PET-OMat-S (machine-learned potential) predicts that Al₂Zn₅S₈ [I4̄m2] has a formation energy from the elements of -0.89 eV per atom.

DFT-LDA gives C3FN [P21/m] (remark: doubtful: it includes the strain energy of another functional's geometry) a formation energy from the elements of 0.50 eV per atom.

RPA@r²SCAN gives NbNaTe₂ [P6̄m2] a formation energy from the elements of -0.76 eV per atom.

HSE03+SOC gives GaZnTiTa [I4̄m2] a V/N of 15.7 Å³/atom.

BEEF-vdW gives In₂GaAlZn₄Ba₂ [Amm2] a formation energy from the elements of -0.29 eV per atom.

HSE06 hybrid DFT predicts that CsVOBrCl3 [P1] (-1% biaxial strain in the (100) plane) has a calculated E_g (direct) of 2.154 eV.

BLYP+D3(BJ) predicts that Zn₂MgO₃ [I4/mmm] (under an applied pressure of 4.5 GPa) has a V/N of 9.5 Å³/atom.

r²SCAN+rVV10 gives PdNi4AlP [P4/mmm] an electronic DOS in a window of about ±0.2 eV centered on the Fermi energy of 0.169 states/eV per atom.

M11 gives Cu₃As [Pm3̄m] a calculated E_g (direct) of 5.792 eV.

DFT (PBEsol) gives Be₅CdS₅Se [P3m1] a V/N of 16.1 Å³/atom.

Experiment gives TaMoN (P4/nmm) a volume of 12.34 Å³/atom (diffraction). mBEEF gives TaMoN [P4/nmm] a V/N of 12.4 Å³/atom.

HSE06 hybrid DFT gives In₄Pd₃Ir [P4/mmm] a calculated E_gap of 0.00 eV.

HSE06+D3(BJ) predicts that TiSn₂S₂Se₄ [P3m1] has a V/N of 22.4 Å³/atom.

PET-MAD-S 1.6 (machine-learned potential) gives AgRuTiY [P4mm] an arithmetic mean of the Voigt and Reuss shear moduli of 45.77 GPa, a polycrystalline Young's modulus (Hill) of 118.9 GPa, an elastic stiffness coefficient c11 of 205.4 GPa, an elastic stiffness coefficient c12 of 47.66 GPa, an elastic stiffness coefficient c13 of 60.52 GPa and an elastic stiffness coefficient c33 of 145.7 GPa.

r2SCAN meta-GGA predicts that BeTe [Cmc2₁] has a Θ_D (elastic) of 337.8 K.

r²SCAN+D3(BJ)-ATM+SOC predicts that β-AuSe (under uniaxial strain of +0.5% in the [001] direction) has an energy difference ΔE with respect to the unstrained lattice of 0.049 meV atom⁻¹ and a uniaxial stress (tension positive) of 0.127 GPa.

optB86b-vdW gives GaCuGe [P4/nmm] an electronic DOS in a window of about ±0.2 eV centered on the Fermi energy of 0.374 states/eV per atom.

DFT (PBEsol) predicts that Mg₂Si [Fm3̄m] (+3% [001]/[110] shear strain) has an energy difference ΔE with respect to the unstrained lattice of 2.709 meV atom⁻¹ and a shear stress of 1.336 GPa.

DFT-LDA gives NaKRbAs [P6₃mc] a V/N of 31.4 Å³/atom.

HISS predicts that Ni₆SiSb [P4/mmm] has an incompressibility of 221 GPa.

PET-OMat-S (machine-learned potential) gives HgZn₃Cu₄La₂ [C222] an incompressibility of 73 GPa.

DFT (PBEsol) predicts that SrSbBiO6 [P312] (+1.5% uniaxial strain along [11-20]) has a softest optical mode frequency at q = 0 (negative if unstable) of 105.0 cm^-1, a mean electronic dielectric constant ε_∞ of 4.063 and a polarization-averaged long-wavelength refractive index of 2.016.

HSE06 hybrid DFT gives LaAcK₂Se₄ [P2/m] (remark: doubtful: it includes the strain energy of another functional's geometry) a formation energy from the elements of -2.03 eV per atom.

In the lab, Cd0.4Zn0.6O (alloy, wurtzite, P63mc) shows an optical gap of 2.95 eV (direct, electrodeposited polycrystalline film, optical transmission). HSEsol predicts that Zn₃Cd₂O₅ [R3m] has a calculated E_gap of 1.40 eV.